compound; symmetry; case; theory; remark; result; experimental value
AgAlSnS4; No. 82; -; r2SCAN; without LO-TO splitting; highest Γ-point phonon frequency 447 1/cm; -
CuAlTe2; No. 6; -; MS1; -; conduction-band effective mass 0.35 mₑ; -
Hf4IrAu; No. 123; -; HSE06; -; computed bandgap energy 0.0 eV; -
KLi6PO6; No. 166; -; PBEsol; -; formation energy from the elements -2.0 eV per atom; -
LaSc2Cu; No. 99; -; HSE12s; -; computed bandgap energy 0.0 eV; -
Ca3W2N6; No. 139; -; r2SCAN; -; "density of states N(E) averaged over approximately EF ± 0.4 eV 0.078 states/eV per atom; GH 67.30 GPa; aggregate Young's modulus Y (VRH) 175.9 GPa; stiffness matrix element C11 270.9 GPa; stiffness matrix element C12 155.9 GPa; stiffness matrix element C13 81.35 GPa"; -
SrZnO2; Pnma; -; r2SCAN+D3(BJ); -; computed bandgap energy 2.8 eV; SrZnO2 (Pnma): band gap 3.95 eV (nanostructure, optical absorption edge)
FrCdICl2; No. 123; -; PET-MAD-S 1.6 (machine-learned potential); -; bulk modulus 30 GPa; -
GeSc2Te4; No. 166; +1.5% biaxial strain in the (0001) plane; LDA; without LO-TO splitting; highest Γ-point phonon frequency 241 1/cm; -
K4HgSb2; No. 166; -; r2SCAN; without LO-TO splitting; highest Γ-point phonon frequency 189 1/cm; -
ScNiCu; No. 74; -; r2SCAN; -; formation energy from the elements -0.4 eV per atom; -
CoIr3Sb4Te4; No. 146; +1.2% biaxial strain in the (0001) plane; HSE06; -; "unit-cell edge length a 9.105 Å; c 10.96 Å; ρ_calc 10.34 g/cm³; average nearest-neighbor distance ⟨dNN⟩ 2.631 Å; minimum first-shell distance around Te 2.616 Å; longest Te bond length in the first coordination shell 2.815 Å"; -